Simulation summary

With PET-MAD-S 1.6 (machine-learned potential), we obtain for orthorhombic ordered Zr0.5Ti1.5N (space group Amm2, no. 38) a volume of 13.2 Å³ per atom.
With r2SCAN meta-GGA, we obtain for Ag2Zn2AlInSe6 (space group P1) a volume of 25.1 Å³ per atom.
Calculations on monoclinic ScTaO4 (space group C2/c, no. 15) (-2.4% (001) biaxial strain) with PET-OMat-S+D3(BJ) (machine-learned potential) yield a volume of 10.8 Å³ per atom.
With HSE06 hybrid DFT, we obtain for tetragonal Pt4Cu (space group I4/mmm, no. 139) a volume of 14.5 Å³ per atom.
Calculations on monoclinic BaScTe3 (space group C2/m, no. 12) with r2SCAN meta-GGA (remark: doubtful: it relaxed to a cell whose proportions differ from the given one's by over 8%) yield a volume of 38.5 Å³ per atom.
With r2SCAN+SOC, we obtain for MgRh2ZnGa2 (space group P-3m1) a volume of 14.4 Å³ per atom.
Calculations on MoSiGe (space group P3212) with PET-MAD-S 1.6 (machine-learned potential) yield a volume of 14.1 Å³ per atom.
With DFT-LDA, we obtain for Hf3MoRu2 (space group P4/mmm) a volume of 16.5 Å³ per atom.
With HSE06 hybrid DFT, we obtain for trigonal LaScNi2Ga2 (space group P-3m1, no. 164) a volume of 18.4 Å³ per atom.
Calculations on hexagonal BeZn2STe2 (space group P63mc, no. 186) with PBE0 yield a volume of 23.6 Å³ per atom.
Calculations on tetragonal AlBN2 (space group P-4m2, no. 115) (pressurized to 4 GPa) with r2SCAN meta-GGA yield a volume of 7.9 Å³ per atom.
With PET-OMAD-S (machine-learned potential), we obtain for Mg6CuAl (space group Amm2) a volume of 19.4 Å³ per atom.
With PET-MAD-S 1.6 (machine-learned potential), we obtain for cubic Ti3Sn (space group Pm-3m, no. 221) (-0.5% [111] uniaxial strain) a volume of 17.9 Å³ per atom.
With GGA-PBEsol, we obtain for rhombohedral ZnInAsSe (space group R3m, no. 160) (-0.5% (0001) biaxial strain) a volume of 25.3 Å³ per atom.
With AM05, we obtain for orthorhombic MgSn2S3 (space group Immm, no. 71) a volume of 22.5 Å³ per atom.
Calculations on tetragonal ordered Ca0.25Sr0.75S (space group P4/mmm, no. 123) with GGA-PBEsol yield a volume of 25.6 Å³ per atom.
Experiment gives unstrained BP (F-43m) a volume of 11.77 Å³/atom (diffraction). With GGA-PBEsol, we obtain for wurtzite BP (space group P63mc, no. 186) (+2.25% (11-20) biaxial strain) a volume of 12.0 Å³ per atom.
Calculations on cubic ZrNi4Ag (space group F-43m, no. 216) with r2SCAN meta-GGA yield a volume of 13.0 Å³ per atom.
Calculations on rhombohedral BeHgZn2S4 (space group R3m, no. 160) with MACE-MPA-0 (machine-learned potential) yield a volume of 20.3 Å³ per atom.
In the lab, unstrained WSe2 (P63/mmc) shows a volume of 20.15 Å³/atom (diffraction). Calculations on 2H-WSe2 (-1% [11-20] uniaxial strain) with rev-vdW-DF2 yield a volume of 20.4 Å³ per atom.
Calculations on orthorhombic ordered InP0.2As0.2Sb0.6 (space group Imm2, no. 44) (pressurized to 1 GPa) with GGA-PBEsol yield a volume of 30.7 Å³ per atom.
In experiments on unstrained YTaO4 (P2/c), the volume is 12.22 Å³/atom (diffraction). Calculations on M'-type YTaO4 (-1.5% (010) biaxial strain) with CHGNet 0.3.0 (machine-learned potential) yield a volume of 12.6 Å³ per atom.
With HISS, we obtain for SrMgAl (space group P4/nmm) a volume of 29.8 Å³ per atom.
With rSCAN, we obtain for monoclinic NaGaSe2S (space group Cm, no. 8) a volume of 23.7 Å³ per atom.